PBEsol gives tetragonal TaTi2Mo5 (P4_2/mmc, #131) a formation energy per atom of -0.12 eV atom⁻¹.
SG4 predicts that the (010) surface of rhombohedral Cd4HgSe2Te3 (R3m, #160) (4.5 Å film) (remark: doubtful: it includes the strain energy of another functional's geometry) has a γ_surf of 0.18 J m-2.
HISS gives the (10-10) surface of rhombohedral CaAg2Ga (R-3m, #166) (3.9 Å film) (remark: doubtful: it includes the strain energy of another functional's geometry) a γ_surf of 0.84 J m-2.
r2SCAN+SOC predicts that the (001) surface of monoclinic Ti2TaW2Mo4 (C2/m, #12) (20.1 Å film) (remark: doubtful: it includes the strain energy of another functional's geometry) has a γ_surf of 2.68 J m-2.
HSE06 predicts that the (001) surface of monoclinic Ca4IrZn (C2/c, #15) (8.2 Å film) has a calculated band gap of 0.00 eV.
HSE06 gives the (001) surface of orthorhombic MgSc3Zn (Cmcm, #63) (9.4 Å film) (remark: doubtful: it includes the strain energy of another functional's geometry) a γ_surf of 1.13 J m-2.
rVV10 predicts that Cd substituting for Cu in CuSiO3 (Pmma) (1 in 8) (remark: not the ground state; doubtful) has a calculated maximum bandgap in the neighbourhood of the Fermi energy of 0.978 eV. When undoped CuSiO3 (dehydrated dioptase, R-3) is measured, the band gap is 3.52 eV (powder, 300 K, UV-VIS reflectance).
r2SCAN predicts that the Se(S) defect (next to 1 Ca and 3 Mo) in Chevrel phase CaMo6S8 (1 in 16) has a unit-cell edge length a of 9.247 Å, a c lattice constant of 11.46 Å, an average bond length at the dopant site (4 nearest neighbors) of 2.577 Å and a lattice volume change on a per-atom basis of 0.785 %.
PBEsol gives rock-salt plutonium monoantimonide a unit-cell edge length a of 6.156 Å. Experiment gives it a = 6.24 Å (300 K).
r2SCAN+D3(BJ) gives orthorhombic GeSbTe (Pnna, #52) a unit-cell edge length a of 5.556 Å, a b lattice parameter of 11.08 Å, a c lattice constant of 12.66 Å, a density ρ of 5.486 g/cm3, an average nearest-neighbor distance of 2.610 Å and an average interlayer spacing of 6.332 Å.
HSE06 predicts that orthorhombic In2AlGa2As4Bi (C222_1, #20) has a calculated band gap of 0.26 eV.
HSE06 gives an isolated sheet of trigonal MnPd2O6 (P-31m, #162) (2 layers) a hole conductivity effective mass (directional harmonic mean) of 2.160 m0 and a largest local spin magnetic moment μ_spin of 2.829 Bohr magnetons.
LDA predicts that Mn substituting for Cd (site 4 of 7) in Cd7SSe2Te4 (Cm) (1 in 14) has a calculated maximum bandgap in the neighbourhood of the Fermi energy of 0.251 eV and a calculated highest occupied to lowest unoccupied eigenvalue gap of 0.251 eV.
r2SCAN+rVV10 predicts that tetragonal Sr2H2BrI (P4mm, #99) has a calculated maximum bandgap in the neighbourhood of the Fermi energy of 3.967 eV and a calculated highest occupied to lowest unoccupied eigenvalue gap of 3.967 eV.
N12-SX predicts that the (001) surface of CdGeO3 (C2/c) (10.5 Å film) (remark: doubtful: it includes the strain energy of another functional's geometry) has a γ_surf of 0.79 J m-2.
r2SCAN+D3(BJ) gives an isolated sheet of monoclinic Sn3GeS4Se4 (Pm, #6) (1 layer) a formation energy per atom of -0.36 eV atom⁻¹.